DFT results

At the SevenNet-l3i5 (machine-learned potential) level, MgSr2N2 (I4/mmm) shows a volume of 20.5 Å³ per atom.

At the DFT (PBEsol) level, Ge3Si (P-4m2) shows a volume of 22.2 Å³ per atom.

At the CHGNet 0.3.0 (machine-learned potential) level, SnPbTe2 (R-3m) shows a volume of 34.1 Å³ per atom.

At the DFT (PBEsol) level, ZnCd2S3 (Cmc21) shows a volume of 22.8 Å³ per atom.

At the DFT (PBEsol) level, monoclinic AlGaO3 shows a volume of 10.1 Å³ per atom.

According to MACE-MPA-0 (machine-learned potential), terbium monotelluride (TbTe) (Fm-3m) has a volume of 29.5 Å³ per atom. In the lab, it shows a volume of 28.40 Å³/atom (diffraction).

According to PET-OMat-S (machine-learned potential), SnHfO4 (Cmmm) has a volume of 12.7 Å³ per atom.

According to DFT (PBEsol), Pb3Au8Ge (P-4m2) has a volume of 20.5 Å³ per atom.

At the PET-OMAD-S (machine-learned potential) level, In8Sb7As (Fmm2) shows a volume of 33.8 Å³ per atom.

At the r2SCAN meta-GGA level, NbTaNa2O6 (R3) shows a volume of 11.9 Å³ per atom.

According to SevenNet-l3i5 (machine-learned potential), HfTaC2 (R-3m) has a volume of 11.8 Å³ per atom.

According to PET-MAD-S 1.6 (machine-learned potential), Sn3Ge4C (P-43m) has a volume of 23.6 Å³ per atom.